Simulation summary

| Formula | Space group | Case | Method | Result | experiment |
|---|---|---|---|---|---|
| zirconium triselenide | P2<sub>1</sub>/m, monoclinic | - | rev-vdW-DF2 | volume 24 Å³/atom | volume 23.74 Å³/atom (diffraction) |
| InGe<sub>63</sub> | P-43m, cubic | no spin | DFT-r2SCAN | volume 23 Å³/atom | - |
| ruthenium ditelluride(100) | Pa-3, cubic | - | r2SCAN+rVV10 | ionization potential 5.1 eV | - |
| AgAuSe | C2/m, monoclinic | - | DFT-r2SCAN | magnetic moment 0.0 μB/atom | - |
| CaMg<sub>14</sub>FeO<sub>16</sub>(010) | Pmmm, orthorhombic | - | r2SCAN+U+rVV10 | surface energy 1.1 J/m2 | - |
| ZrOsSi | P-62m | (20-21) surface | DFT-r2SCAN | work function 4.2 eV | - |
| Th<sub>2</sub>Al(101) | I4/mcm, tetragonal | - | DFT-r2SCAN | surface energy 1.3 J/m2 | - |
| CuNi9O10 | P-1 | (120) surface | DFT-r2SCAN | surface energy 1.0 J/m2 | - |